rhombohedral Ba₃SrO₃ (#160) by MACE-MPA-0+D3(BJ) (machine-learned potential) → volume 30.3 Å3/atom
monoclinic ordered Cd₀.₅Hg₀.₅S₀.₂₅Se₀.₇₅ (#6) by PET-MAD-S 1.6 (machine-learned potential) → volume 28.4 Å3/atom
orthorhombic Ba₃La (#65) by r2SCAN meta-GGA → lowest optical phonon frequency at Γ (imaginary shown as negative) 21.40 1/cm
SrCuSi (I41md) by DFT (PBEsol) → DOS within ~0.2 eV of E_F 0.484 states/eV per atom
tetragonal Pt₅Au (#123), under biaxial strain of -1.2% in the (001) plane by EAM (force field) → lowest optical phonon frequency at Γ (imaginary shown as negative) 47.27 1/cm
In2GaAl2As5 (Imm2) by r2SCAN meta-GGA → a 4.126 angstrom, lattice parameter b 4.130 angstrom, c lattice constant 29.29 angstrom, density ρ 4.844 g/cc, average nearest-neighbor distance ⟨d_NN⟩ 2.502 angstrom
orthorhombic MgScPt (#63), under biaxial strain of -1.5% in the (001) plane by PET-OMat-S (machine-learned potential) → strain energy per atom 4.568 meV atom⁻¹, mean in-plane normal stress in the tension-positive convention -2.577 GPa
orthorhombic cadmium oxide (#36) by DFT (PBEsol) → volume 16.3 Å3/atom; vs experimental value: CdO (Fm-3m): volume 12.95 Å³/atom (diffraction)